{"formula": "Ruddlesden–Popper V2Sr3O7", "sg": "I4/mmm", "case": "uniaxial strain ∥ [001]: -1%", "xc": "DFT (PBEsol)", "cell volume per atom [Å³/atom]": 12.1}
{"formula": "intermetallic MgLu4Pd2Zn", "sg": "R-3m", "case": "biaxial ε∥ = +2.4%, (0001) plane", "xc": "MACE-MPA-0 (machine-learned potential)", "cell volume per atom [Å³/atom]": 22.4}
{"formula": "CuAu-ordered GaInSb2", "sg": "P-4m2", "xc": "WC", "cell volume per atom [Å³/atom]": 32.1}
{"formula": "L10 CuAu", "case": "external pressure of 6 GPa", "xc": "MS2", "cell volume per atom [Å³/atom]": 13.8, "observed": "CuAu (P4/mmm) at ambient pressure: volume 14.39 Å³/atom (diffraction)"}
{"formula": "Co2ZrSi6 (cobalt zirconium silicide)", "sg": "P-3m1", "case": "biaxial ε∥ = -2%, (11-20) plane", "xc": "DFT (PBEsol)", "cell volume per atom [Å³/atom]": 14.1}
{"formula": "MgSiSb2", "sg": "Pna21", "xc": "PBE+D3(BJ)", "cell volume per atom [Å³/atom]": 30.2}
{"formula": "ZnSnN2 (zinc tin nitride)", "sg": "P-6m2", "case": "uniaxial strain ∥ [1-100]: -1%", "xc": "PET-MAD-S 1.6 (machine-learned potential)", "cell volume per atom [Å³/atom]": 12.7}
{"formula": "ZrTa2", "sg": "I4/mmm", "case": "+1.5% uniaxial strain along [001]", "xc": "PET-MAD-S 1.6 (machine-learned potential)", "cell volume per atom [Å³/atom]": 19.9}